Simulation summary

Q: What does PBEsol give for t-ZrO$_2$ (+3% uniaxial strain along [110])?
A: The computed E$_g$ is 3.69 eV.
Experiment gives unstrained ZrO2 (tetragonal, P42/nmc) a band gap of 5.8 eV.

Task: estimate the PET-OMat-S (machine-learned potential) result for NbTaC$_2$ [P$\bar{6}$m2].
Answer: B$_0$ 272 GPa

Task: estimate the HSE06@PBE result for AlGa$_2$N$_3$ [P3m1] (+0.8% biaxial strain in the (10-10) plane).
Answer: computed E$_g$ 3.54 eV
Experimentally, AlGa2N3 (alloy, P63mc) has a band gap of 4.09 eV (film, photoluminescence peak).

Q: What does PBEsol give for wurtzite ZnS (started as wurtzite)?
A: The atomic volume is 19.2 Å³/atom.
In experiments on it, the volume is 19.81 Å³/atom (diffraction).

Q: What does PET-OMat-S (machine-learned potential) give for TiSiC$_2$ [P3m1] (-2% biaxial strain in the (0001) plane)?
A: The strain energy is 9.871 meV atom⁻¹ and the mean in-plane stress σ$_∥$ (positive = tensile) is -6.977 GPa.

Task: estimate the PBE result for SnCdP$_2$ [R3m].
Answer: atomic volume 26.9 Å³/atom

Task: estimate the PBE+U result for EuNd4Co10As10 [I4/mmm].
Answer: atomic volume 16.9 Å³/atom

Task: estimate the PBE result for Sn$_3$Hf$_3$N$_8$ [P$\bar{6}$] (at 10 GPa).
Answer: mass per unit volume 7.725 g/cm3, ⟨d$_{NN}$⟩ 2.009 Å and mean bond length between the Hf site and its 4 nearest neighbours 2.041 Å

Task: estimate the PET-OMAD-S (machine-learned potential) result for Al$_2$InScN$_4$ [I$\bar{4}$] (-2.4% uniaxial strain along [001]).
Answer: atomic volume 12.4 Å³/atom

Q: What does LDA give for InGaAlAs3 [Cm] (Cm order with 71% unlike pairs)?
A: The a-axis lattice constant is 13.49 Å, the lattice constant b is 4.072 Å, the unit-cell parameter c is 5.763 Å, the mass per unit volume is 5.059 g/cm3 and the ⟨d$_{NN}$⟩ is 2.459 Å.

Task: estimate the PBEsol result for Ge [P6$_3$/mmc] (remark: without LO-TO splitting).
Answer: ω$_{max}$(Γ) 112 cm⁻¹
Experiment gives Ge (diamond, Fd-3m) a highest zone-centre phonon of 300.7 cm⁻¹ (single crystal, 298 K, Raman scattering).

Task: estimate the SevenNet-l3i5+D3(BJ) (machine-learned potential) result for Li2TaNbO6 [R-3] (+3% shear strain between [11-20] and [1-100]).
Answer: strain energy 2.765 meV atom⁻¹ and shearing stress (τ) 2.741 GPa

Task: estimate the PBEsol0 result for Pb2SeTe [R-3m] (-1% biaxial strain in the (0001) plane).
Answer: computed minimum direct band gap 1.495 eV
Experimentally, unstrained PbSe0.5Te0.5 (alloy, Fm-3m) has a band gap of 0.3 eV (300 K, optical gap).

Task: estimate the LDA result for VHfO$_4$ [P4/mmm].
Answer: computed E$_g$ 0.00 eV

Task: estimate the rev-vdW-DF2 result for MoSeTe [P$\bar{6}$m2] (P-6m2 order with 7% unlike pairs).
Answer: mass per unit volume 7.327 g/cm3, ⟨d$_{NN}$⟩ 2.624 Å, a-axis lattice constant 3.417 Å and unit-cell parameter c 27.12 Å

Task: estimate the PBEsol result for Ga$_2$PAs [P$\bar{4}$m2].
Answer: electron effective mass m* 0.07 m_0